periodic (111) heterostructure of alternating SrTiO3 and SrSnO3 perovskite layers, 2 and 2 cation planes in turn, stress-free, space group Pc, pseudocubic axes a ≤ b ≤ c by DFT-LDA (remark: not checked against measurements) -> unit-cell edge length a 3.921 Å, b-axis lattice constant 3.934 Å, c-axis length 3.934 Å, cell volume per formula unit 60.70 Å3, average bond angle at the anions bridging octahedra 162.1 °, largest absolute difference between a cell angle and 90° 0.3 °
Al0.67Sc0.33N, layered hexagonal, buckling suppressed by constraint, Si dopant on 6.25% and compensating V_cation on 2.08% of cation sites, stress-free, one quasi-random Al28Sc16Si3N48 cell by DFT (PBEsol) (remark: not checked against measurements) -> unit-cell edge length a 3.418 Å, unit-cell parameter c 4.283 Å
wurtzite AlN with Zn on 16.7% of the cation sites and Ti on 16.7% of the cation sites, (0001) film at -2% biaxial strain, one quasi-random Al32Zn8Ti8N48 cell by DFT (PBEsol) (remark: not checked against measurements) -> unit-cell edge length a 3.105 Å, unit-cell parameter c 5.113 Å
Y-doped polar orthorhombic Hf0.5Zr0.5O2 (Pca2₁) with Y on 12.5% of cation sites and charge-compensating vacancies on 3.12% of O sites, (111) film at +2% biaxial strain, one quasi-random Hf14Zr14Y4O62 cell by r2SCAN+rVV10 (remark: not checked against measurements; the polar phase is strongly distorted) -> unit-cell edge length a 5.278 Å, b lattice parameter 5.124 Å, unit-cell parameter c 5.151 Å
polar orthorhombic (Pca21) ZrO2 with uncompensated vacancies on 3.12% of the O sites, (001) film at +2% biaxial strain, Zr32O62 cell by DFT-LDA (remark: not checked against measurements) -> unit-cell edge length a 5.316 Å, b lattice parameter 5.118 Å, unit-cell parameter c 4.935 Å
Pca2_1 HfO2:(La,Gd) with 6.25% La and 6.25% Gd on the cation sublattice and 3.12% charge-compensating V_O on the O sublattice, stress-free, one quasi-random Hf28La2Gd2O62 cell by r2SCAN+rVV10 (remark: not checked against measurements) -> unit-cell edge length a 5.243 Å, b lattice parameter 5.092 Å, unit-cell parameter c 5.135 Å
Zn/Zr co-doped rocksalt AlN with 12.5% Zn and 12.5% Zr on the cation sites, stress-free, one quasi-random Al36Zn6Zr6N48 cell by DFT-LDA (remark: not checked against measurements) -> unit-cell edge length a 4.139 Å
h-BN-like AlN with 16.7% Lu substitution on the cation sublattice, layers constrained to be planar, clamped to the wurtzite phase's (0001) plane at -2% biaxial strain, one quasi-random Al40Lu8N48 cell by r2SCAN meta-GGA (remark: not checked against measurements) -> unit-cell edge length a 3.147 Å, unit-cell parameter c 4.756 Å
wurtzite AlN alloyed with La at 16.7% of the cation sites, (0001) film at 0% biaxial strain, one quasi-random Al40La8N48 cell by DFT-LDA (remark: not checked against measurements) -> unit-cell edge length a 3.224 Å, unit-cell parameter c 5.147 Å
MgHg2 (I4/mmm) by DFT (PBEsol) -> lattice parameter along the a axis 3.806 Å, c-axis length 8.739 Å; vs experiment: a = 3.838, c = 8.799 Å (MoSi2 type)
zinc blende Ga0.75Sc0.25N doped with 12.5% Y on the cation sites, stress-free, one quasi-random Ga30Sc12Y6N48 cell by DFT-LDA (remark: not checked against measurements) -> unit-cell edge length a 4.632 Å
rs-AlN with 4.17 cation% La, stress-free, one quasi-random Al46La2N48 cell by r2SCAN+rVV10 (remark: not checked against measurements) -> unit-cell edge length a 4.115 Å
zinc blende GaN doped with 8.33% Sb on the cation sites, stress-free, one quasi-random Ga44Sb4N48 cell by DFT-LDA (remark: not checked against measurements) -> unit-cell edge length a 4.512 Å
wurtzite Al0.75Sc0.25N with La on 8.33% of the cation sites, (0001) film at -1% biaxial strain, one quasi-random Al32Sc12La4N48 cell by r2SCAN+rVV10 (remark: not checked against measurements) -> unit-cell edge length a 3.259 Å, unit-cell parameter c 5.143 Å
(Ca, Si)-codoped w-AlN with Ca on 8.33% and Si on 8.33% of cation sites, (0001) film at 0% biaxial strain, one quasi-random Al40Ca4Si4N48 cell by r2SCAN+rVV10 (remark: not checked against measurements) -> unit-cell edge length a 3.141 Å, unit-cell parameter c 5.034 Å
zinc blende AlN doped with 4.17% Yb on the cation sites, stress-free, one quasi-random Al46Yb2N48 cell by DFT (PBEsol) (remark: not checked against measurements) -> unit-cell edge length a 4.408 Å
wurtzite GaN alloyed with Sc at 33.3% of the cation sites, (0001) film at +2% biaxial strain, one quasi-random Ga32Sc16N48 cell by DFT-LDA (remark: not checked against measurements) -> unit-cell edge length a 3.335 Å, unit-cell parameter c 5.018 Å
rutile-structured TiO2 with In-for-Ti and Cl-for-O substitutions (2 and 2, respectively, per 8-f.u. supercell), lowest arrangement found, stress-free, space group Imma, the ideal rutile cell's axes a ≤ b by DFT-LDA (remark: not checked against measurements) -> unit-cell edge length a 4.784 Å, b-axis lattice constant 4.784 Å, c-axis length 3.083 Å, cell volume per formula unit 35.06 Å3, largest absolute difference between a cell angle and 90° 6.4 °
Mo3NiB3 (Cmcm), axes a < b < c by r2SCAN meta-GGA -> lattice parameter along the a axis 3.176 Å, b lattice parameter 8.412 Å, c-axis length 10.729 Å
Ca-substituted anatase TiO2 with 1 Ca on the Ti sublattice and 1 vacancy on the O sublattice per 12 f.u., lowest arrangement found, stress-free, space group Cm, the ideal anatase cell's axes a ≤ b by r2SCAN+rVV10 (remark: not checked against measurements) -> unit-cell edge length a 3.764 Å, b-axis lattice constant 3.775 Å, c-axis length 9.912 Å, cell volume per formula unit 35.21 Å3, largest absolute difference between a cell angle and 90° 0.3 °
Li2AuIn (F-43m) by r2SCAN meta-GGA -> lattice parameter along the a axis 6.4785 Å; vs experiment: a = 6.466 Å (diffraction)
Ti-substituted Zn0.67Mg0.33O in the rocksalt structure (cation-site occupancy: 2.08% Ti, 2.08% compensating vacancies), stress-free, one quasi-random Zn30Mg16TiO48 cell by r2SCAN+rVV10 (remark: not checked against measurements) -> unit-cell edge length a 4.235 Å
Li2AgAl (F-43m) by DFT (PBEsol) -> lattice parameter along the a axis 6.226 Å; vs experiment: a = 6.35 Å
rutile modification of TiO2, (111) film strained 50% of the way to the lattice of SnO2, space group Cc, the ideal rutile cell's axes a ≤ b by DFT-LDA (remark: not checked against measurements) -> unit-cell edge length a 4.628 Å, b-axis lattice constant 4.628 Å, c-axis length 2.923 Å, cell volume per formula unit 31.26 Å3, largest absolute difference between a cell angle and 90° 1.9 °